Calculated properties

Task: estimate the RPBE result for the (0001) surface plane of hexagonal IrRu₃ (P6₃/mmc, no. 194).
Answer: ΔE_ads(CO) at the RPBE level -1.798 eV

Q: What does r2SCAN+rVV10 give for orthorhombic Sc₄TeS₂ (Cmcm, no. 63)?
A: The atomic volume is 20.2 A^3/atom.

Q: What does r2SCAN+rVV10 give for orthorhombic ZnK₂Se₂ (Ibam, no. 72)?
A: The crystallographic density Dx is 3.49 g/cm3, the formation energy with respect to competing phases is -46 meV atom⁻¹ and the atomisation energy per atom is 3.01 eV atom⁻¹.

Q: What does RPBE give for the (210) surface plane of FeB-type titanium monosilicide (Pnma, no. 62)?
A: The Ead of H using RPBE is -0.08 eV, the Ead of Cl using RPBE is -1.11 eV and the hydrogen adsorption energy minus chlorine adsorption energy calculated with the RPBE functional is 1.03 eV.

Q: What does RPBE give for the (111) surface plane of tetragonal CuPt₂Tm (P4/mmm, no. 123)?
A: The Ead of O using RPBE is 0.66 eV, the ΔE_ads(CO) at the RPBE level is -1.22 eV and the RPBE adsorption energy of O relative to that of CO is 1.881 eV.

Q: What does HSE give for orthorhombic ZnNdCsTe₃ (Cmcm, no. 63) (remark: 4f levels left out)?
A: The computed E_gap is 2.12 eV.

Task: estimate the a hybrid's calculation of manganese's light (HSE06 ΔSCF on r2SCAN+U's structure, scaled to measurement) result for tetragonal GaInMgS₄ (I4̄, no. 82).
Answer: Mn²⁺ emission energy 2.031 eV

Q: What does r2SCAN+rVV10 give for tetragonal Ga₅CuSe₈ (P4̄2m, no. 111)?
A: The crystallographic density Dx is 5.29 g/cm3, the formation energy with respect to competing phases is 0 meV atom⁻¹ and the atomisation energy per atom is 3.58 eV atom⁻¹.

Task: estimate the the study of a defect (r2SCAN+rVV10, against HSE06's band edges) result for a Li interstitial defect in monoclinic HgAg₂GeTe₂Se₂ (C2, no. 5).
Answer: defect formation energy E_f (EF at midgap, most favorable chemical potentials) 0.41 eV and ΔEf of the interstitial (EF at mid-gap, μ of the pure element) -1.63 eV

Task: estimate the r²SCAN result for TcFe3Al2 (Cmmm).
Answer: computed E_gap 0.00 eV

Task: estimate the r²SCAN result for corundum-type Nb₂Mg₄O₉.
Answer: E_form -3.02 eV atom⁻¹
When it is measured, the formation enthalpy is -4424 kJ/mol (powder, DSC heat of reaction of MgO with Nb2O5).

Task: estimate the r²SCAN result for monoclinic gadolinium niobate.
Answer: elongation of the equilibrium morphology 1.07, degree of flatness of the equilibrium particle shape 1.359, Wulff area fraction of the main facet family 29 %, surface energy weighted by Wulff facet area fractions 1.05 J m-2, nanoparticle formation energy (size 5 nm) -3.303 eV atom⁻¹ and equilibrium crystal shape (ECS) sphericity Ψ 0.91

Task: estimate the r2SCAN+rVV10 result for CaPb31Se32 (Pm-3m).
Answer: crystallographic density Dx 8.06 g/cm3, formation energy with respect to competing phases 2 meV atom⁻¹ and atomisation energy per atom 3.59 eV atom⁻¹

Task: estimate the py-sc-fermi, on r2SCAN's energies with HSE06's band edges result for ZnV2O6 (Pbcn).
Answer: log₁₀ of the 300 K free-electron density in electrons per cubic centimeter 2.7 and depth of EF below the CBM at 300 K 1.06 eV

Q: What does the study of a defect (r2SCAN+rVV10, along one configuration coordinate) give for Al on C's site in C2S2F4 (Pbca) (remark: relaxed again to a volume 10% smaller than its try's)?
A: The defect emission linewidth (FWHM) at T = 300 K is 0.53 eV and the Huang-Rhys factor of the defect is 12.1.

Q: What does HSE give for rhombohedral Ag₂₄TeS₇F₈ (R3, no. 146)?
A: The computed min. direct gap is 0.87 eV.

Task: estimate the r²SCAN result for a neutral Cu vacancy in tetragonal Zn₂AgCu (P4/mmm, no. 123) (under copper-rich conditions).
Answer: formation enthalpy 0.32 eV

Task: estimate the DD-r2SCANH with spin-orbit coupling result for orthorhombic InCuSeS (I2₁2₁2₁, no. 24).
Answer: offset of the lowest direct gap above the band gap computed with DD-r²SCANH 0.00 eV

Q: What does a hybrid's calculation of manganese's light (HSE06 ΔSCF on r2SCAN+U's structure, scaled to measurement) give for orthorhombic thallium calcium bromide (Cmcm, no. 63)?
A: The Mn²⁺ emission energy is 2.141 eV.

Q: What does r²SCAN give for orthorhombic Bi₂GeO₅ (Cmc2₁, no. 36)?
A: The energy of the self-trapped hole level above the valence band maximum is 1.16 eV and the self-trapped hole (STH) binding energy is 0.38 eV.

Q: What does r2SCAN+rVV10 give for the (302̄) surface plane of monoclinic In₄CdSb₄Se (Cm, no. 8)?
A: The semilocal IP is 4.82 eV and the semilocal EA is 4.44 eV.

Q: What does r²SCAN give for the (132) surface plane of orthorhombic Ga₅Rh₆Cr (Cmmm, no. 65)?
A: The vacuum work function is 4.80 eV.

Task: estimate the r²SCAN result for the (211) surface plane of tetragonal Mo₄W₅ (I4/mmm, no. 139).
Answer: vacuum work function 4.32 eV

Task: estimate the r²SCAN result for a neutral Zn vacancy in orthorhombic Zn₃AuLa (Cmcm, no. 63).
Answer: vacancy-induced change in total magnetic moment 0.00 Bohr magnetons

Task: estimate the r2SCAN+rVV10 result for the (211) surface plane of antiperovskite AlLa₃C.
Answer: specific surface energy 1.00 J m-2

Task: estimate the HSE result for cubic TiCu₃LiSe₄ (P4̄3m, no. 215).
Answer: computed min. direct gap 2.68 eV and computed fundamental gap including spin–orbit effects 2.16 eV
As measured, it has a band gap of 1.86 eV (powder, diffuse reflectance).

Q: What does r²SCAN give for orthorhombic InAg₂Er₆ (Immm, no. 71) (remark: 4f moments left out)?
A: The net spin moment is 0.00 μB per atom.

Task: estimate the r²SCAN result for an O interstitial defect in rhombohedral V₂TaC₂ (R3̄m, no. 166) (remark: in a cell of 20 atoms).
Answer: binding energy (BE) of one additional O atom 2.87 eV and effective volume of one added oxygen atom 3.9 Å3

Task: estimate the HSE06, as a correction to r2SCAN result for the (110) surface plane of tetragonal CuLiO (I4/mmm, no. 139).
Answer: EA (HSE06) 1.91 eV and ionization energy of the lowest-energy surface (HSE06) 4.34 eV

Task: estimate the r²SCAN result for hexagonal cobalt arsenide (P6₃/mmc, no. 194).
Answer: maximum local moment m_max 0.52 Bohr magnetons, saturation magnetic polarisation Js 0.00 T, modulus of the electron spin polarization P(EF) 0.00 % and energy gain of the FM state over the most stable alternative spin configuration -5 meV per magnetic atom

Task: estimate the r²SCAN result for the (010) surface of BaSr7Ta16O48 (Cm).
Answer: specific surface energy 1.13 J m-2

Task: estimate the GGA-PBEsol result for RbMo3S3 (P63/m).
Answer: atomic volume 21.9 A^3/atom